DFT results

Within r2SCAN+rVV10, C16H15BrN2OS2 [No. 2] is found to have a mean Bader charge (C) of 0.08 e, a mean Bader charge (H) of 0.09 e, a mean Bader charge (O) of -1.16 e, a mean Bader charge (N) of -0.81 e, a mean Bader charge (S) of 0.14 e and a mean Bader charge (Br) of -0.10 e.
Pu3CrNa3S8 [No. 166] was studied in r2SCAN, where its nearest neighbours (Cr–S) equals 2.49 Å, its nearest neighbours (Pu–S) equals 2.76 Å and its nearest neighbours (Na–S) equals 2.88 Å.
Within r2SCAN, Pd3Sc [No. 194] is found to have an interband ε2 (3 eV) of 21 and an interband ε2 (5 eV) of 7.8.
Within r2SCAN+U, BiMn7O12 [Cm] is found to have a field gradient Vzz (Bi) of -19.5 ×10²¹ V/m², a field gradient's asymmetry (Bi) of 0.08, a quadrupole coupling size (Bi) of 199 MHz and a highest NQR line (Bi) of 33.1 MHz.
When Nb (Im-3m) is measured, the Poisson's ratio is 0.4 (polycrystal, 295 K), the density is 8.57 g/cm³ (bc cubic, 293 K), the bulk modulus is 169 GPa (bcc) and the longitudinal speed of sound is 5068 m/s, or 5.068 km/s (293 K). Within r2SCAN, Nb [Im-3m] is found to have a Poisson ratio of 0.44, a density of 8.57 g/cm³, a hydrostatic bulk modulus of 176 GPa, a universal anisotropy index of 3.6, a bulk over shear modulus of 7.36 and a longitudinal sound speed of 4.93 km/s.
Within r2SCAN, CuTaHf [No. 129] is found to have a states at Fermi level with spin-orbit coupling of 0.80 per eV per atom and a cohesive energy with spin-orbit coupling of 5.88 eV/atom.
Within r2SCAN, VCuSi [Pnma] is found to have a field gradient Vzz (V) of 1.12 ×10²¹ V/m², a field gradient's asymmetry (V) of 0.55, a quadrupole coupling size (V) of 1.41 MHz, a highest NQR line (V) of 0.292 MHz, a field gradient Vzz (Cu) of -1.01 ×10²¹ V/m² and a field gradient's asymmetry (Cu) of 0.01.
Within HSE06, xenon difluoride (XeF2) [No. 139] is found to have a computed band gap of 4.28 eV.